Calculated properties

[HISS] Cu1 Rh2 Zn1 in I-4m2, #119: atomic volume = 13.3 Å³ per atom
[r2SCAN] As1 Cu3 Mg2 in R-3m, #166: atomic volume = 14.8 Å³ per atom
[MACE-MPA-0 (machine-learned potential)] Mg1 Pb2 S1 Se2 in P-3m1, #164: atomic volume = 26.1 Å³ per atom
[r2SCAN] wurtzite BeO in P63mc, #186, +2.4% uniaxial strain along [1-100]: atomic volume = 7.0 Å³ per atom; vs expt.: unstrained BeO (P63mc): volume = 6.90 Å³/atom (diffraction)
[r2SCAN] Ag8 Hg1 Sr2 Zn1 in P-6m2, #187: atomic volume = 21.7 Å³ per atom
[LDA] AgLi2LaP2 in P-3m1: atomic volume = 16.9 Å³ per atom
[LDA] Al1 Ba1 Ga2 Zn1 in I-4m2, #119, -2% uniaxial strain along [001]: atomic volume = 20.8 Å³ per atom
[PBEsol] Al1 Cu1 S2 in P63/mmc, #194: atomic volume = 18.2 Å³ per atom; vs expt.: Al1 Cu1 S2 (I-42d): volume = 18.57 Å³/atom (diffraction)
[r2SCAN] ordered AlAs0.25Sb0.75 in R3m, #160: atomic volume = 27.8 Å³ per atom
[PET-OMAD-S+D3(BJ) (machine-learned potential)] Mg6 Te8 Zr1 in Fm-3m, #225: atomic volume = 25.6 Å³ per atom
[SevenNet-l3i5 (machine-learned potential)] Cd4 S1 Se2 Te1 in Cmmm, #65: atomic volume = 24.2 Å³ per atom
[GFN1-xTB (tight binding)] Al5 As3 In1 P3 in P3m1, #156, -1% biaxial strain in the (0001) plane: atomic volume = 22.1 Å³ per atom
[r2SCAN] tetragonal PbTiO3 in P4mm, +1% uniaxial strain along [100]: atomic volume = 13.2 Å³ per atom; vs expt.: unstrained PbTiO3 (P4mm): volume = 12.63 Å³/atom (diffraction)
[HISS] Cu3 Sn1 in P63/mmc, #194: atomic volume = 14.3 Å³ per atom; vs expt.: Cu3 Sn1 (Cmcm): volume = 14.29 Å³/atom (293 K, diffraction)
[PBEsol] Al3 Ga3 P2 Sb4 in P3m1, #156: atomic volume = 25.8 Å³ per atom
[PBEsol] SrTaNO2 in Ima2: atomic volume = 12.9 Å³ per atom
[PBEsol] Al1 As2 Ga2 In1 N2 in Pm, #6, +4.5% biaxial strain in the (001) plane: atomic volume = 18.2 Å³ per atom
[LDA] B3 Ba4 Li1 N6 in Im-3m, #229: atomic volume = 16.3 Å³ per atom
[PET-OMat-S (machine-learned potential)] L12 Pt3In in Pm-3m, +2.4% uniaxial strain along [001]: atomic volume = 16.7 Å³ per atom; vs expt.: unstrained Pt3In (Pm-3m): volume = 15.86 Å³/atom (diffraction)
[r²SCAN+rVV10] Ga1 S1 Se1 Tl1 in C2/m, #12: atomic volume = 24.6 Å³ per atom
[LDA] Ir1 K1 Se2 in P-3m1, #164: atomic volume = 22.2 Å³ per atom
[r2SCAN] Hf1 P2 Ta3 in I4mm, #107: atomic volume = 16.4 Å³ per atom
[HSE06+D3(BJ)] Hf1 Se6 Te2 Zr3 in P3m1, #156: atomic volume = 24.8 Å³ per atom
[Tersoff (force field)] ordered Ge0.3Si0.7 in R3m, #160, +1.5% biaxial strain in the (0001) plane: atomic volume = 21.2 Å³ per atom
[PET-OMAD-S (machine-learned potential)] K2Mg2SbP in P4mm, 1 + 1 superlattice: atomic volume = 27.8 Å³ per atom
[HSE06] As4 Be1 Cu1 Ge2 in I-42m, #121: atomic volume = 20.5 Å³ per atom
[PBEsol] Hg2 Pb4 Se3 Te3 in Cm, #8: atomic volume = 28.8 Å³ per atom
[PBEsol] Ga4NPAs2 in P-4m2: atomic volume = 18.7 Å³ per atom
[r2SCAN] V2GeC MAX phase: atomic volume = 11.7 Å³ per atom
[LDA] HgZn3Se3Te in P3m1: atomic volume = 24.2 Å³ per atom
[PET-OMat-S (machine-learned potential)] Al1 Ti1 W1 in Cmcm, #63: atomic volume = 15.8 Å³ per atom
[vdW-DF3-opt2] CrSi in P213: atomic volume = 12.0 Å³ per atom; vs expt.: volume = 12.33 Å³/atom (diffraction)